Computed values

Crystal	Symmetry	System	experiment	Functional	Remark	Result
1T-tantalum diselenide	-	-	TaSe2 (P63/mmc): volume 21.58 Å³/atom (diffraction)	LDA	-	volume per atom 20.3 Å^3/atom
PtIn2	Fm-3m	-	-	GGA-PBE	-	bulk elastic modulus 92 GPa
tantalum oxytribromide (TaOBr3)	C2/m, No. 12	-	-	rVV10	doubtful	hole effective mass m_h* harmonically averaged over directions 0.961 m_e
1T-tin diselenide	-	-	volume 25.64 Å³/atom (diffraction)	MACE-MPA-0+D3(BJ) (machine-learned potential)	-	volume per atom 25.8 Å^3/atom
Sr2RuSnO6	P4/mbm, No. 127	-	-	GGA-PBEsol	-	theoretical density 6.521 g/cm3; mean nearest-neighbour distance 2.115 angstrom; cell length a 5.519 angstrom; lattice parameter c 8.211 angstrom
Al2Ga2P3As	Pm	-	-	GGA-PBEsol	doubtful	conduction-band effective mass 0.30 m_e
molybdenum tetraboride (MoB4)	Immm, No. 71	under biaxial strain of -1% in the (001) plane	-	PET-MAD-S 1.6 (machine-learned potential)	-	volume per atom 8.2 Å^3/atom
GaAlP2	P3m1, No. 156	-1.6% strain applied along the [0001] axis	-	GGA-PBE	-	hole effective mass m_h* harmonically averaged over directions 0.460 m_e
CdZnTiSe4	I-4	-	-	PET-OMAD-S (machine-learned potential)	-	lowest q = 0 optical phonon frequency ν_opt (minus sign if imaginary) 56.80 1/cm
NaCd4As3	R-3m	-	volume 24.12 Å³/atom (200 K, diffraction)	r²SCAN	-	volume per atom 24.6 Å^3/atom
LaPb2NbO6	Pmm2, No. 25	-	-	LDA	doubtful	hole effective mass m_h* harmonically averaged over directions 0.959 m_e
WBiBr	P-6m2, No. 187	-	-	rev-vdW-DF2	-	average DOS within approximately ±0.2 eV of the Fermi level 0.825 states/eV per atom
3C-silicon carbide	-	under biaxial strain of +1% in the (001) plane	-	GGA-PBEsol	-	E_strain 2.683 meV per atom; average in-plane stress (tensile positive) 4.153 GPa
PtPdAu2	P2/m, No. 10	+1.5% strain along [100], no Poisson relaxation	-	LDA	doubtful: the average over energy may be far from the value at the Fermi level itself, and can even change the other way	average DOS within approximately ±0.4 eV of the Fermi level 0.640 states/eV per atom
TaCr5N6	C2/m, No. 12	-	-	LDA	-	volume per atom 8.2 Å^3/atom
zinc germanium nitride (ZnGeN2)	R3m, No. 160	+2% strain along [0001], no Poisson relaxation	-	GGA-PBE	-	E_strain 4.105 meV per atom; uniaxial stress (tension positive) 5.303 GPa
W3Nb	Pm-3m, No. 221	-	-	r²SCAN	-	average DOS within approximately ±0.2 eV of the Fermi level 1.375 states/eV per atom; average Fermi velocity 3.309 10⁵ m/s
Mg2TiGeO6	R3, No. 146	under biaxial strain of +2.4% in the (0001) plane	-	RPBE	-	hole effective mass m_h* harmonically averaged over directions 1.222 m_e; E_strain 13.53 meV per atom; average in-plane stress (tensile positive) 8.288 GPa
CoNi3Sn4	R3	-	-	RPBE	doubtful: it includes the strain energy of another functional's geometry	heat of formation 0.04 eV/atom
Li8SiGeO8	Amm2, No. 38	-0.5% strain applied along the [010] axis	-	GGA-PBE	-	conduction-band effective mass 0.65 m_e
silica (SiO2)	P6422, No. 181	under biaxial strain of -1.6% in the (0001) plane	-	GGA-PBE	doubtful	hole effective mass m_h* harmonically averaged over directions 2.229 m_e
WMoSe2Te2	P-6m2	+1% biaxial strain in the (0001) plane	-	HSE06@PBE	doubtful: the step to a band edge, which was taken from another method's bands, may not hold here	theoretical minimum direct band gap 1.187 eV
Cu2WO4	Fd-3m, No. 227	-	-	SevenNet-l3i5 (machine-learned potential)	doubtful: the cell is unstable against strain in DFT	elastic stiffness coefficient c11 70.98 GPa; elastic stiffness coefficient c12 126.2 GPa; elastic stiffness coefficient c44 -38.15 GPa
ZnHgSeTe	R3m, No. 160	under biaxial strain of -4.5% in the (10-10) plane, other dimensions fixed	-	GGA-PBEsol	-	E_strain 42.02 meV per atom; average in-plane stress (tensile positive) -5.015 GPa